Calculated properties

According to vdW-DF3-opt1, Zn3CdSn8 intermetallic (Pm-3m) has a formation energy of 0.08 eV/atom.
At the PET-MAD-S 1.6 (machine-learned potential) level, Cu2ZnSiSTe3 (Cm) shows a bulk modulus of 60 GPa.
At the rev-vdW-DF2 level, chromium copper scandium nitride (CrCu2ScN) (P4/mmm) (remark: doubtful: a reported test of magnetic order or of stability may not show what is said of it) shows a magnetic moment of 0.18 μB/atom.
According to HSE06, CaCo2SiGe (I4mm) has a bulk modulus of 111 GPa.
At the r²SCAN level, HfSiO4 (P21/m) shows a bulk modulus of 156 GPa.
According to SevenNet-0 (machine-learned potential), K4SiGeSb4 (I222) (remark: without LO-TO splitting) has a highest zone-center phonon of 269 cm-1.
According to MEAM (force field), AlN (F-43m) has a volume of 10.4 Å³/atom. As measured, AlN (P63mc) has a volume of 10.43 Å³/atom (diffraction).
According to r²SCAN, RbKCaPbO4 (P2/m) has a mean electronic relative permittivity of 3.874 and a long-wavelength refractive index (mean over directions) of 1.968.